First-principles data

| Crystal | Space group | Case | Theory | Remark | Result | measured |
|---|---|---|---|---|---|---|
| hexagonal Pt₃Ni₃Ge₂Si | P6̄2m | - | HSE06 | doubtful: it includes the strain energy of another functional's geometry | formation energy from the elements -0.58 eV/atom | - |
| tetragonal tantalum tetratelluride (TaTe₄) | P4/mcc | [001] axis strained uniaxially by +0.8% | PET-OMAD-S (machine-learned potential) | - | lowest q = 0 optical phonon frequency ν_opt (minus sign if imaginary) 67.91 1/cm | - |
| trigonal GaAlBP₃ | P3m1 | at 16 GPa | B1WC | - | theoretical VBM–CBM gap 1.24 eV | - |
| trigonal Sb₄Se₄BrCl₃ | P3m1 | - | r²SCAN+D3(BJ) | without LO-TO splitting | highest optical phonon frequency at Γ 223 1/cm | - |
| AgAlGeO4 | I-4 | - | r2SCAN | doubtful | directionally averaged hole effective mass (harmonic mean) 3.687 m_0 | - |
| trigonal Al₂BAs₃ | P3m1 | [0001] axis strained uniaxially by -1% | MS2 | - | V/N 19.7 Å³/atom | - |
| ceria (CeO2) | Fm-3m | - | r2SCAN | - | lowest q = 0 optical phonon frequency ν_opt (minus sign if imaginary) 270.9 1/cm; average κ_L at 300 K 14.10 W/mK; direction-averaged lattice contribution to the thermal conductivity at 300 K with every element isotopically pure 14.12 W/mK | thermal conductivity = 12 W/(m K) (fluorite) |
| rhombohedral Cd₂Au₃Si | R3̄m | lattice fixed to that of Cd₂Ni₃Si | SevenNet-0 (machine-learned potential) | without LO-TO splitting | highest optical phonon frequency at Γ 389 1/cm | - |
| In5P4Sb | I-4m2 | - | r2SCAN | - | lowest q = 0 optical phonon frequency ν_opt (minus sign if imaginary) 39.45 1/cm; average κ_L at 300 K 16.38 W/mK; κ_ph(300 K) perpendicular to the c axis 19.27 W/mK; direction-averaged lattice contribution to the thermal conductivity at 300 K with every element isotopically pure 16.46 W/mK | - |
| NaInSnO4 | I-4 | on the lattice of NaInGeO4 | HSE06 | - | theoretical VBM–CBM gap 3.53 eV | - |
| Ti3HfAl2C2 | P3m1 | - | PBEsol | - | V/N 14.3 Å³/atom | - |
| rhombohedral BaAlGaB₂O₇ | R3 | [112̄0] axis strained uniaxially by -1.2% | r2SCAN | - | V/N 15.1 Å³/atom | - |
| monoclinic Na₂CdSnSe₂S₂ | C2 | - | MACE-MPA-0 (machine-learned potential) | - | S-wave velocity of the polycrystalline material 1.521 km s⁻¹; elastic-constant Debye temperature T_D 165.0 K | - |
| trigonal ScIn₂N₃ | P3m1 | (0001) plane strained biaxially by -2% | PBEsol | - | E_strain 10.67 meV/atom; mean in-plane normal stress in the tension-positive convention -5.736 GPa | - |
| orthorhombic lutetia (Lu₂O₃) | Pbcn | - | HSE06 | - | theoretical smallest direct gap 5.856 eV | Lu2O3 (cubic, Ia-3): band gap = 5.8 eV |
| BaS2 | Immm | +1.2% biaxial strain in the (010) plane | PBEsol | without LO-TO splitting | highest optical phonon frequency at Γ 473 1/cm | BaS2 (C2/c): highest zone-centre phonon = 474 cm⁻¹ (nanostructure, Raman) |
| V3N | P6322 | - | HSEsol | - | theoretical VBM–CBM gap 0.00 eV | V3N (phase not stated): band gap = 0 eV (metallic, no gap) |
| LiNbO3-type magnesium titanate | R3c | - | LDA | - | V/N 9.9 Å³/atom | MgTiO3 (R-3): volume = 10.25 Å³/atom (diffraction) |
| monoclinic MgIn₂Cl₄ | C2/m | - | r2SCAN | - | directionally averaged hole effective mass (harmonic mean) 1.144 m_0; maximum zone-centre vibrational frequency of the computational cell 291.9 1/cm | - |
| LiGaSSe | I212121 | - | HSE06 | - | formation energy from the elements -1.09 eV/atom | - |
| trigonal In₃P₂N | P3m1 | - | PET-OMAD-S (machine-learned potential) | - | formation energy from the elements 0.01 eV/atom | - |
| monoclinic Bi₇AsS₁₂ | Pm | - | r²SCAN+D3(BJ) | - | formation energy from the elements -0.47 eV/atom | - |
| cubic LiTaRuSn | F4̄3m | - | rMS-RPBEl | - | formation energy from the elements -0.37 eV/atom | - |
| Pb2Zn2S3Te | R3m | on the lattice of Cd2Zn2S3Te | SevenNet-l3i5 (machine-learned potential) | - | lowest q = 0 optical phonon frequency ν_opt (minus sign if imaginary) -40.08 1/cm | - |